Calculated properties

Crystal	Symmetry	Case	Theory	Remark	Result	experiment
ilmenite-type NaBiO$_3$	-	at p = 4.5 GPa	PBE	-	cell length a 5.601 Å; c 15.53 Å; D$_{calc}$ 6.611 g/cm³; ⟨d$_{NN}$⟩ 2.148 Å; minimum first-shell coordination distance d$_{min}$ of Bi 2.107 Å; longest center-to-vertex distance in the Bi coordination polyhedron 2.169 Å	NaBiO3 (R-3) at ambient pressure: density = 6.5 g/cm³ (given as relative density); NaBiO3 (ilmenite, R-3) at ambient pressure: a = 5.567, c = 15.989 Å (powder neutron diffraction)
HfTi2NbN4	P4mm	-1.5% biaxial strain in the (100) plane	PET-MAD-S 1.6 (machine-learned potential)	-	strain-induced change in total energy 5.754 meV per atom; ⟨σ$_∥$⟩ (tension positive) -5.866 GPa	-
LaYAl$_2$O$_6$	Imm2	-4.5% axial strain along [001] at fixed cross-section	PBEsol	doubtful	strain-induced change in total energy 29.81 meV per atom	-
ZrTaNb$_2$N$_4$	R$\bar{3}$m	at p = 12 GPa	r²SCAN+rVV10	-	electronic density of states near the Fermi level (within about 0.2 eV) 0.360 states/eV per atom	-
Mg$_2$ZnO$_3$	P$\bar{3}$m1	-1% uniaxial strain parallel to [0001]	LDA	-	atomic volume 9.2 Å^3/atom	-
LiF	Fm$\bar{3}$m	+0.5% isotropic strain within the (001) plane	PET-OMAD-S (machine-learned potential)	-	atomic volume 8.1 Å^3/atom	unstrained LiF (Fm-3m): volume = 8.17 Å³/atom (diffraction)
CaSe$_2$	I4/mmm	+3% axial strain along [001] at fixed cross-section	r²SCAN+rVV10	without LO-TO splitting	ω$_{max}$(Γ) 265 cm⁻¹	-
As$_2$Te$_3$	-	free-standing 2D crystal, biaxial strain ε$_∥$ = +1.6%	LDA+SOC	-	IP 5.06 eV	-